Zn3AuPd2 in P4/mmm (at 5 GPa) was studied in OFR2, where its V/N equals 13.9 Å³ per atom.
Within MACE-MPA-0 (machine-learned potential), Al2Ni in Fm-3m is found to have a V/N of 15.2 Å³ per atom.
Within PET-OMAD-S (machine-learned potential), AlGa3Te6 in P1 is found to have a V/N of 30.7 Å³ per atom.
Within PBEsol, AgLi3Sr3BaAs4 in Cm is found to have a V/N of 24.0 Å³ per atom.
Y4O in Pm-3m was studied in LDA, where its V/N equals 22.3 Å³ per atom.
In experiments on unstrained BaSi2 (P-3m1), the volume is 25.20 Å³/atom (diffraction). Within PET-OMAD-S (machine-learned potential), EuGe2-type barium disilicide (biaxial ε∥ = -1.5%, (0001) plane) is found to have a V/N of 24.2 Å³ per atom.
GaMgZn2Sr in I4mm was studied in PET-MAD-S 1.6 (machine-learned potential), where its V/N equals 22.1 Å³ per atom.
Mo4W3Ta in Pmmm was studied in PET-OMat-S (machine-learned potential), where its V/N equals 16.2 Å³ per atom.
Within r2SCAN, AlCoRuHf in F-43m is found to have a V/N of 14.2 Å³ per atom.
Within r2SCAN, RuNdAsO in P4/nmm (remark: doubtful: the cell isn't fully relaxed) is found to have a V/N of 17.6 Å³ per atom.
Within MACE-MPA-0+D3(BJ) (machine-learned potential), BiSb3P4S4 in P1 is found to have a V/N of 24.2 Å³ per atom.
Within optB88-vdW, Sn7C in Pm is found to have a V/N of 30.6 Å³ per atom.
Within r2SCAN+rVV10, InNi2Al in P6_3/mmc is found to have a V/N of 14.0 Å³ per atom.
Within PBEsol, CsGaSe2 in C2/c (at 2 GPa) is found to have a V/N of 29.6 Å³ per atom.
VTaNb in Imma was studied in MS0, where its V/N equals 16.7 Å³ per atom.
Experiment gives unstrained InAs (F-43m) a volume of 27.79 Å³/atom (diffraction). 2H-indium arsenide (-0.8% uniaxial deformation along [0001]) was studied in GFN1-xTB (tight binding), where its V/N equals 28.0 Å³ per atom.